## GaBr in C2/m
r²SCAN+rVV10 results
cell volume per atom: 31.3 Å³ per atom

## MgMo0.75Cr0.25O4 in C2/m, random alloy
r2SCAN results
cell volume per atom: 13.1 Å³ per atom

## rock-salt LaP
r²SCAN+rVV10 results
cell volume per atom: 27.7 Å³ per atom
expt.: volume 27.18 Å³/atom (diffraction)

## Pt2AsTe in R3m
r²SCAN+rVV10 results
cell volume per atom: 20.9 Å³ per atom

## Sr6HfO8 in Fm-3m
r2SCAN results
cell volume per atom: 17.3 Å³ per atom

## Al3FeC3 in R-3m, random alloy
r2SCAN results
cell volume per atom: 11.4 Å³ per atom

## GdV0.25Cr0.75O3 in Pnma, random alloy
r²SCAN+U results
cell volume per atom: 11.3 Å³ per atom

## NaMgSb in P4/nmm
r²SCAN+rVV10 results
cell volume per atom: 27.1 Å³ per atom
expt.: volume 27.57 Å³/atom (diffraction)